When a Ca substitutional on Al complexed with a Ti substitutional on Al (Ca_Al–Ti_Al) in w-AlN (charge -1, spin 1/2, about Cs symmetry, nucleus: Al with 4 N at 1.84 to 1.90 Å, 3.16 Å from the atom with the most spin, mean of 2 alike) is calculated with hybrid DFT (HSE06) (remark: the isotropic part lacks core polarization), the principal ²⁷Al hyperfine coupling of smallest magnitude is 8.35 MHz, the ²⁷Al principal hyperfine constant Aii (middle in magnitude) is 8.59 MHz and the principal ²⁷Al hyperfine coupling of largest magnitude is 11.4 MHz.
We ran optB86b-vdW on r²SCAN geometries on TiSi2 [Cmcm] and found that its formation energy from the elements is -0.6 eV atom⁻¹. Measurements on TiSi2 (Fddd) find a formation enthalpy of -170.9 kJ/mol (powder, high-temperature calorimetry).
We ran r²SCAN-D4//ωB97X-D3(BJ) on the gas-phase ion-pair formation e⁻ + ZnEt(NMe2) → ZnEt⁻ + NMe2⁺ (rearranged) + e⁻ (remark: not checked against measurements) and found that its thermochemical reaction threshold ΔE(0 K) is 7.99 eV.
When the rearranged defect that began as C on Ir's site in Al3Ir [P63/mmc] is calculated with PBEsol + defect scattering theory (remark: not checked against measurements; the lattice has imaginary phonons in one or more functionals; may not be converged with the cell's size; a host atom left its site as it relaxed; may depend on the cell's size), the isotropic average of the dilute-limit defect resistivity per at.% is 93.1 μΩ cm per at.%.
We ran DFT (r2SCAN) on an O atom (bonded to 4 In; 3.32 Å from the defect) at interstitial H (charge +1; as a hydroxyl; nearest metals Zn at 2.4 Å, In at 2.6 Å, Zn at 2.8 Å, In at 2.9 Å and In at 2.9 Å) in non-crystalline In-Zn oxide of metal composition In:Zn = 2:1 (remark: such values missed their lab check; a learned potential made the glass) and found that its ¹⁷O quadrupolar coupling constant C_Q is 2.21 MHz and its ηQ is 0.87.
We ran HSE06 on r²SCAN geometries on an In atom (bonded to 6 O at 2.09 to 2.39 Å) in amorphous In-Ga-Zn oxide (In:Ga:Zn = 2:1:1) (defect-free, quenched sample 8) (remark: such values missed their lab check, which had only other elements; a learned potential made the glass) and found that its C_Q(¹¹⁵In) is -228 MHz.
We ran ωB97X-D3(BJ) on the gas-phase ligand exchange SiH(N(CH3)2)3 + AlCl3 → SiHCl(N(CH3)2)2 + Al(N(CH3)2)Cl2 and found that its reaction entropy change ΔS at 298 K and a pressure of 1 bar is 18.6 J/(mol K) and its ZPE correction to ΔH_rxn is 2.0 kJ/mol.
We ran PBEsol on HSE06 geometries on a P substitutional on Si complexed with a vacancy on the Si sublattice (P_Si–V_Si) in zircon-type HfO4Si (charge state 0, total spin 1/2, approximate point group C1) and found that its combined contribution of all hafnium atoms to the net spin magnetisation is 0.01 electrons, its combined contribution of all oxygen atoms to the net spin magnetisation is 0.99 electrons, its combined contribution of all phosphorus atoms to the net spin magnetisation is 0.00 electrons and its combined contribution of all silicon atoms to the net spin magnetisation is 0.00 electrons.
We ran HSE06 on r²SCAN geometries on an O atom (bonded to 2 Ga and 1 Zn at 1.85 to 2.07 Å) in non-crystalline Ga-Zn oxide of metal composition Ga:Zn = 1:1 (undefected host, quenched structure no. 3) (remark: such values missed their lab check; a learned potential made the glass) and found that its ¹⁷O quadrupolar coupling constant C_Q is 4.86 MHz.
We ran DFT (r2SCAN) on Si diffusion along the Σ19 (331)[1-10] symmetric tilt grain boundary in fcc Al (remark: this method missed its lab check) and found that its Em of the Si–vacancy complex on Al sites, ∥ [1-10] is 0.56 eV, its Em of the Si–vacancy complex on Al sites, ∥ [11-6] is 1.00 eV, its barrier to silicon migration by an interstitial or interstitialcy mechanism along [1-10] is 0.27 eV and its barrier to silicon migration by an interstitial or interstitialcy mechanism along [11-6] is 1.08 eV.
We ran optB88-vdW//rev-vdW-DF2 on Ni(CH2CHCH2)Cp adsorbed on Si-terminated NiSi2(111) precovered with 15.6 Ni per nm² (supercell area of 1.15 nm²) (remark: the same calculation in rev-vdW-DF2 missed its lab check on clean surfaces) and found that its formation energy relative to gaseous Ni(CH2CHCH2)Cp is -2.30 eV.
When Ge diffusing by the vacancy mechanism in RuTi [Pm-3m] (Ti-site substitutional–vacancy pair, vacancy also on the Ti site) is calculated with DFT (r2SCAN) (remark: this method missed its lab check; an upper bound), the extrinsic diffusion activation energy (fixed vacancy concentration) is 2.68 eV.
We ran PBEsol on rescaled r²SCAN geometries on Cl_i diffusion in Si3Ti5 [P63/mcm] (remark: not checked against measurements) and found that its diffusion barrier along [001] without ZPE correction is 2.93 eV and its migration energy Em along [001] including r2SCAN ZPE is 2.92 eV.
We ran ωB97M-V without VV10//ωB97X-D3(BJ) on gaseous Sn(OEt)4 (name: tetraethoxotin) and found that its permanent dipole moment (PDM) is 0.01 D.
When an O atom (of a hydroxyl; neighbours Zn at 2.03 Å (which has 4 O), In at 2.24 Å (6 O), In at 2.26 Å (5 O); H at 1.011 Å; 1.01 Å from the defect) at interstitial H (charge +1; as a hydroxyl; nearest metals Zn at 2.3 Å, Zn at 2.4 Å, In at 2.5 Å, In at 2.7 Å and Zn at 2.9 Å) in non-crystalline In-Zn oxide of metal composition In:Zn = 1:5 is calculated with HSE06 on r²SCAN geometries (remark: such values missed their lab check; a learned potential made the glass), the ¹⁷O quadrupolar coupling constant C_Q is -3.62 MHz and the ηQ is 0.27.
When Pd_n (n = 3) on O-precovered W(110) (½ ML O in threefold hollows, 2×1 periodicity) (most stable horizontal arrangement) is calculated with r²SCAN+rVV10, the shortest Pd-Pd distance in the cluster is 2.78 Å, the distance to the nearest surface W atom is 2.59 Å, the net atomic charge summed over the cluster, Bader method is -0.90 e, the sum of the Hirshfeld spin moments of the cluster atoms is 0.0 μ_B and the adhesion energy relative to the free cluster frozen in its supported geometry (positive = bound) is 10.75 eV.
We ran LAK on r²SCAN geometries on an H that isn't a hydroxyl's at an O vacancy holding one H (charge 0; with one electron trapped on metals) in amorphous In-Ga-Zn oxide (In:Ga:Zn = 2:1:2) (remark: not checked against measurements; a learned potential made the glass; such forms are almost never the stable ones; some sites may ionize in a larger cell; some sites have a separate and much higher structure than the next lower charge's) and found that its average isotropic ¹H hyperfine coupling constant over 12 sites is 49 MHz, its lowest ¹H Fermi contact hyperfine coupling among 12 sites is -4.0 MHz, its isotropic part of the ¹H hyperfine tensor (highest value among 12 sites) is 106 MHz and its spread (1 s.d.) of the isotropic hyperfine constant a_iso of ¹H among 12 sites is 40 MHz.
When the etch step (*N)2(*NH)SiF + HF(g) + HF(g) → (*N)(*NH)SiF2 + *NH + HF(g) (HF breaking the Si-N back bond (to *N), with a second HF as the proton's relay) on a-Si3N4 with 4.3 NH2/nm² and 4.3 NH/nm² (1.16 nm² slab cell, reaction at the Si with starting bonds of 1.61 Å to F and 1.70, 1.78 and 1.82 Å to N, of which the 1.78 Å one is cleaved) is calculated with HSE06-D3(BJ)//r²SCAN+rVV10 (remark: not checked against measurements; a proton is already shared or passed in the adsorbed state; one patch of a glass that a learned potential made; one site of one small amorphous model; the surface is metastable, as it has a lower form), the E_coads (both molecules before reaction, negative when bound) is -1.65 eV.
When the etch step (*Si)2(*SiCl)SiCl → the surface without it + SiCl2(g) (SiCl2 leaving, with its neighbour's Cl; doped with As; As in place of a subsurface Si, two bonds from the site) on Si(100)-(2×1):Cl with one Cl per dimer atom (cell area 1.18 nm²) is calculated with HSE06-D3(BJ)//r²SCAN+rVV10 (remark: for the first to leave a perfect terrace; for very heavy doping, and the dopant's effect is uncertain by about 0.1 eV; its electronic state is in doubt; its k-points omit Γ, so the gap may be too wide), the calculated band gap Eg of the thin slab after reaction (surface states included, any gas-phase product removed) is 0.43 eV, the slab HOMO energy vs. vacuum after reaction, with any gas-phase product removed is -5.59 eV and the lowest unoccupied orbital energy ε_LUMO of the slab relative to E_vac (post-step, any volatile product removed) is -5.16 eV.
We ran B3LYP-D4/C-PCM with no outer waters on the aqueous [Ti(C7H5O3)(OH)(H2O)3]²⁺ ion (distorted octahedral, singlet, ligand bound by 1 carboxyl O and 1 phenolic O, protonated at carboxyl O; ligand, in any protonation state: salicylate) and found that its computed Ti–O(phenol) bond length is 1.812 Å, its r(Ti–O_carboxyl) is 2.083 Å, its Ti–OH bond length is 1.763 Å, its shortest titanium–water bond length is 2.067 Å and its length of the longest titanium–water bond is 2.092 Å.
We ran hybrid DFT (HSE06) on a Ge dangling bond (backed by three Ge) near the interface of GeO2 on Ge(001) (0.9 Å into the Ge from interface 1, total charge 0, reaction: Ge-Cl + H2O → Ge-OH + HCl) (remark: one path at one site in one model; the products have a lower arrangement; not checked against measurements) and found that its backward barrier is 0.23 eV and its energy of the final state relative to the initial state is 0.71 eV.
We ran PBE0-D3(BJ) on r²SCAN+rVV10 geometries on the reaction Si-O + HBr → Si-Br + H-O of one molecule with one Si-O bond in SiO2 glass with six Si atoms per OH group (represented by Si36O75H6) (representative scissile bond of 1.59 Å, attacked Si center 4-fold coordinated by O, departing O 2-fold by Si with a bond angle of 172°) (remark: the same calculation in r2SCAN+rVV10 missed its lab check on reaction energies; the glass is a bond-switching model; the attacked bond doesn't fully break) and found that its E(product) − E(empty glass) − E(free molecule) is 1.28 eV.
When on-surface decomposition of Al(N(CH3)2)2I* to Al(N(CH3)2)2* and I* on Al/Cu-terminated η2-CuAl(001) (b < c < a convention) is calculated with r²SCAN+rVV10//rev-vdW-DF2 (remark: this method puts whole depositions too far uphill), the reaction energy with each species adsorbed separately is -0.06 eV.
We ran PW6B95-D3(BJ)//ωB97X-D3(BJ) on the gas-phase ligand exchange AlF3 + Si(CH3)3(N(CH3)2) → Al(N(CH3)2)F2 + SiF(CH3)3 (remark: not checked against measurements) and found that its ΔH of reaction at 298 K is -21.4 kJ/mol.
When diffusion of the pair of substitutional Sb and a vacancy on Si sites along the (112)[1-10] symmetric tilt grain boundary in C11b WSi2 is calculated with DFT (r2SCAN) (remark: not checked against measurements), the defect segregation energy with respect to bulk WSi2 (negative = bound) is -3.17 eV.
We ran r²SCAN+rVV10 with HSE06 band edges on a Ge substitutional on Se (Ge_Se) in rocksalt PbSe [Fm-3m] (growth conditions chosen to minimise the dopant's formation energy, chemical potentials of 0 eV (Ge) and -1.33 eV (Se) referenced to the elements) (remark: not checked against measurements) and found that its ΔEf(q = -1) with the Fermi energy at the VBM is 2.10 eV, its ΔEf(q = -2) with the Fermi energy at the VBM is 2.16 eV and its defect formation energy E^f for a mid-gap Fermi level is 1.44 eV.
We ran transition-state theory with Eckart tunneling on ωB97M-V//ωB97X-D3(BJ) on Ru(NH2)F4 + NH3 → Ru(NH2)2F3 + HF (gas-phase protonolysis) (remark: this method missed its lab check on rates; overstated, as the saddle lies below the reactants) and found that its log10 of the per-collision reaction probability at 100 °C in the high-pressure limit is -0.2, its log10 of the per-collision reaction probability at 200 °C in the high-pressure limit is -1.0, its log10 of the per-collision reaction probability at 300 °C in the high-pressure limit is -1.6 and its log10 of the per-collision reaction probability at 400 °C in the high-pressure limit is -2.0.
When interstitial O (1.1 Å outside the electrode's outer plane; nearest its centre are O at 0.0 Å, Al at 1.9 Å and Mo at 2.1 Å) in a stack of amorphous Al2O3 between Mo(110) electrodes with 6.2 more O per nm² is calculated with PBEsol on r²SCAN geometries (remark: atoms' shifts narrowly missed their lab check; one small model of the interface; the stack has a lower, rebuilt form), the defect-induced O 1s core-level binding energy shift (initial-state approximation, single atom at 2.7 Å from the defect centre, lower-valued of 2 groups there) is -0.48 eV, the initial-state O 1s core-level shift (CLS) in binding energy due to the defect for a single atom at 2.7 Å from its centre (higher in value of 2 inequivalent sites there) is -0.24 eV, the Mo 3d ΔBE due to the defect (initial state, single atom, r = 3.0 Å from the defect centre) is 0.13 eV, the O 1s ΔBE due to the defect (initial state, single atom, r = 3.1 Å from the defect centre) is -0.11 eV, the O 1s ΔBE due to the defect (initial state, single atom, r = 3.4 Å from the defect centre) is 0.20 eV and the Mo 3d ΔBE due to the defect (initial state, single atom, r = 3.4 Å from the defect centre) is 0.00 eV.
When a W substitutional on Hf complexed with an Y substitutional on Zr (W_Hf–Y_Zr) in ordered Hf0.5Zr0.5O2 [Pc] (polar orthorhombic phase, Hf and Zr in alternate (001) planes, charge -1, spin 1, about C1 symmetry, nucleus: Zr with 7 O at 2.04 to 2.25 Å, 3.44 Å from the atom with the most spin) is calculated with hybrid DFT (HSE06) (remark: hardly checked against measurements for such a metal; the isotropic part is numerically unsure by about 3 MHz; the isotropic part lacks core polarization), the ⁹¹Zr hyperfine interaction tensor eigenvalue closest to zero is -5.80 MHz, the intermediate-magnitude principal value of the ⁹¹Zr hyperfine tensor is -6.38 MHz and the ⁹¹Zr principal hyperfine coupling constant of largest magnitude is -7.11 MHz.
We ran r²SCAN+rVV10 on the reaction O-SiH3* + AcOH → O-SiH2(OAc)* + H2 (co-reactant's ligand exchange; following O-H* + SiH3(NiPr2) → O-SiH3* + HNiPr2; the grafted Si is bonded to one O of the surface) on α-cristobalite SiO2(101) with 4.9 single silanols per nm² (1.63 nm² cell) and found that its vibrational zero-point contribution to the energy barrier from the adsorbed state is -0.06 eV, its ZPE contribution to the barrier height measured from the separated reactants is -0.01 eV, its zero-point energy correction to the adsorption energy before reaction is 0.04 eV and its zero-point energy correction to the reaction energy (separated reactants to separated products) is -0.19 eV.
We ran r²SCAN on r²SCAN+rVV10 geometries on reacted SiMe3(OMe) (split into C3H9Si (on O) and CH3O (on Zr)) on clean monoclinic ZrO2(-111) slab (areal coverage of 0.75 per square nanometer) (remark: other products may be lower) and found that its adsorbate-induced VL shift vs. the surface before adsorption is -0.60 eV.
We ran PBEsol on HSE06 geometries on Pt on Si's site in 4H-SiC [P63mc] (4H polytype, charge +1, spin 1/2, on the hexagonal site of Si, about Cs symmetry, nucleus: C with 3 Si at 1.88 to 1.91 Å and 1 Pt at 2.01 Å, 2.01 Å from the atom with the most spin, mean of 2 alike) and found that its isotropic ¹³C hyperfine coupling constant is 3.66 MHz, its ¹³C anisotropic hyperfine parameter b (A∥ = a + 2b) is 7.55 MHz and its spin-up minus spin-down electron count in the atom's Voronoi cell is 0.078 electrons.